r2SCAN+SOC gives VCuAl in P4/nmm a density of states within about 0.4 eV of the Fermi energy of 0.529 states/eV per atom.
DFT (PBEsol) predicts that ordered InP0.2As0.8 in R3m, no. 160 has a formation energy per atom of -0.19 eV atom⁻¹.
GFN1-xTB (tight binding) predicts that Al4NP3 in Amm2, no. 38 has a volume of 19.4 A^3/atom.
DFT (r2SCAN) gives NiCuTe in F-43m, no. 216 a bulk resistivity at room temperature of 17.3 μΩ-cm.
DFT (PBEsol) predicts that RbLiGeF6 in P312, no. 149 has a frequency of the lowest Γ-point optical mode (negative values denote imaginary frequencies) of 64.49 cm⁻¹, a relative permittivity εr (electronic contribution, averaged over directions) of 1.938, a polarization-averaged long-wavelength refractive index of 1.392 and a birefringence Δn (ne − no) of -0.005.
DFT (r2SCAN) predicts that Ta2CoAl3 in R-3m, no. 166 (under an applied pressure of 2.5 GPa) has a density of states within about 0.2 eV of the Fermi energy of 0.741 states/eV per atom, an isotropically averaged Drude plasma energy of 3.428 eV, an intraband plasma energy for polarisation parallel to the basal plane of 3.328 eV, a ⟨ρλ⟩ (orientational average) of 14.01 10⁻¹⁶ Ω m², a resistivity–mean free path product in the basal plane of 14.86 10⁻¹⁶ Ω m² and a ρλ product along [001] of 12.57 10⁻¹⁶ Ω m².
Experimentally, CuInSe2 (I-42d) has a shear modulus of 21.81 GPa (polycrystal, 295 K, from pulse-echo speeds of sound) and a Young's modulus of 68.8 GPa (chalcopyrite, ultrasound). DFT (r2SCAN) gives chalcopyrite CuInSe2 in I-42d a shear modulus (VRH average) of 23.14 GPa, a Hill-averaged Young's modulus of 61.69 GPa, an elastic stiffness coefficient c11 of 79.24 GPa, an elastic stiffness coefficient c12 of 52.08 GPa, an elastic stiffness coefficient c13 of 52.70 GPa and an elastic stiffness coefficient c33 of 80.88 GPa.
PET-OMat-S (machine-learned potential) predicts that Ni3IrCo4 in C222, no. 21 has a volume of 11.4 A^3/atom.
PBE0 gives Ga4BAs5 in R3m (-1% uniaxial strain along [11-20]) a calculated energy band gap of 1.28 eV.
DFT (r2SCAN) predicts that ordered Ga0.6Al0.4As0.2Sb0.8 in R3m, no. 160 ([0001] axis strained uniaxially by -2.4%) has a mean ε_trans of 0.516 %.
GFN1-xTB (tight binding) gives ordered Si0.5Ge0.25Sn0.25 in R3m, no. 160 (biaxial ε∥ = +0.8%, (0001) plane) an E(ε) − E(0) of 1.257 meV atom⁻¹ and a mean in-plane stress σ∥ (positive = tensile) of 1.072 GPa.
HISS predicts that Sc4Au3Tl in R-3m, no. 166 (under an applied pressure of 3 GPa) (remark: without LO-TO splitting) has a highest Γ-point phonon frequency of 230 cm⁻¹.
hybrid DFT (HSE06) predicts that ZrTa7 in P4/mmm, no. 123 has a formation energy per atom of 0.07 eV atom⁻¹.
Experimentally, BaSi2 (Pnma) has a smallest direct gap of 1.39 eV (film, 500 nm, 295 K, direct absorption edge from photocurrent spectrum). hybrid DFT (HSE06) predicts that BaSi2 in P4_332, no. 212 (biaxial ε∥ = +1%, (111) plane) has a calculated min. direct gap of 0.376 eV, an E(ε) − E(0) of 2.133 meV atom⁻¹ and a mean in-plane stress σ∥ (positive = tensile) of 1.327 GPa.
DFT (r2SCAN) predicts that AuCd2GaO4 in I-42m, no. 121 (remark: without LO-TO splitting) has a highest Γ-point phonon frequency of 646 cm⁻¹.
HISS+SOC predicts that Ta2Al3 in P4/m, no. 83 has a volume of 16.1 A^3/atom.